DFT results

BeCdSnO4 (I-4) by GW (G0W0 from r²SCAN) => theoretical energy band gap 3.6 eV
Fe<sub>2</sub>CoAl<sub>2</sub>Ga<sub>2</sub> (Fmmm, #69), biaxially strained by -1.5% in the (001) plane by GGA-PBEsol => cell volume per atom 13 Å³/atom
K<sub>2</sub>Li<sub>2</sub>SrP<sub>2</sub> (R-3m, #166) by HSE12s => theoretical energy band gap 0.0 eV
Fe2P (I4/mcm) by GGA-PBEsol => theoretical energy band gap 0.0 eV [observed: Fe2P (P-62m): band gap 0 eV (metallic, no gap)]
Mg<sub>4</sub>Ce<sub>2</sub>PtCu (Amm2, #38) by GGA-PBEsol => total magnetic moment per atom 0.2 μB per atom
HgZnSeTe (P-4m2) by GGA-PBEsol => cell volume per atom 28 Å³/atom
Ni<sub>4</sub>BSi (P4/mmm, #123) by GGA-PBEsol => density of states within about 0.2 eV of the Fermi energy 0.326 states/eV per atom
CrPd<sub>2</sub>Ag (P4/mmm, #123), at a pressure of 16 GPa by GGA-PBEsol => volume strain ε<sub>V</sub> -7.655 %
HfMnIrSn (F-43m, #216) by BLYP (remark: without LO-TO splitting) => ω<sub>max</sub>(Γ) 198 1/cm
wurtz-stannite CZSiS by r2SCAN meta-GGA => reciprocal of the direction-averaged inverse hole effective mass 0.811 mₑ
CsCl-type stannous telluride by MS2 => formation energy -0.1 eV atom⁻¹ [observed: SnTe (Fm-3m): formation enthalpy -60.67 kJ/mol (298 K, mass spectrometry of the vapour)]
Ag<sub>5</sub>BiO<sub>5</sub> (C2/m, #12), biaxially strained by -0.8% in the (001) plane by r2SCAN meta-GGA => cell volume per atom 14 Å³/atom